At the r²SCAN level, ZnAlBS4 (I-4) shows a K0 of 69 GPa.
According to HSE, Cu2MgGeSe2S2 (C2) has a calculated VBM–CBM gap of 1.62 eV.
At the the study of adsorption in HSE06+D4 (starting from r²SCAN's structures) level, the (1 0 0) surface plane of murdochite-type Mg6MnO8 shows an E_ads of OH (HSE06+D4) of -0.73 eV.
At the the study of doping limits (r²SCAN, against HSE06's band edges) level, BaAg2O2 (I4_1/amd) shows an EC − EF at the n-type doping limit of 1.45 eV and a p-type pinning level E_pin − E_VBM of 0.21 eV.
According to r²SCAN+rVV10, olivine-type LiMgAsO4 has a K0 of 91 GPa.
According to vdW-DF3-opt2, La2PI2 (P-3m1) has a crystal density of 5.40 g/cm^3, a decomposition energy ΔEd (compound minus competing phases) of -48 meV per atom and an electronic DOS g(EF) of 0.37 per eV per atom.
At the HSE level, KNaSrNb6Cl18 (R3) shows a calculated VBM–CBM gap of 1.59 eV.
According to r²SCAN, Ta2Ge (I4/mmm) has a K0 of 198 GPa.
At the r²SCAN level, FeGaAl (P4/nmm) shows an atomic volume of 13.0 Å3/atom.
According to r²SCAN, the (100) surface of Y5Pt2 (C2/c) has an E_vac − EF of 2.88 eV.
According to r²SCAN+rVV10, K3AuI6 (P21/c) has an E_f of -1.02 eV atom⁻¹.
At the HSE level, Ba3(AsO4)2 (R-3m) shows a calculated minimum direct band gap of 6.49 eV.
According to r²SCAN (on a learned potential's structures, which DFT didn't relax again where its forces were small, with any size correction from that potential's own relaxations), HfVO4 (C2/m) (remark: here with no correction for the supercell's size) has a migration energy for vacancy-mediated O diffusion along the most favorable pathway of 0.95 eV.
According to r²SCAN+rVV10, RbSnS4 (P21/c) has a calculated VBM–CBM gap of 1.75 eV. In experiments on RbSnS4 (phase not stated), the band gap is 2.16 eV.
According to r²SCAN, a neutral vacant nitrogen site (VN) in rock-salt GaN (at the N-rich extreme) has an E_form of 1.96 eV.
At the r²SCAN+U level, MnCr2O4 (Fd-3m) shows a calculated VBM–CBM gap of 2.84 eV. As measured, MnCr2O4 (Fd-3m) has a band gap of 2.5 eV (single crystal, 10 K, optical conductivity onset from reflectivity).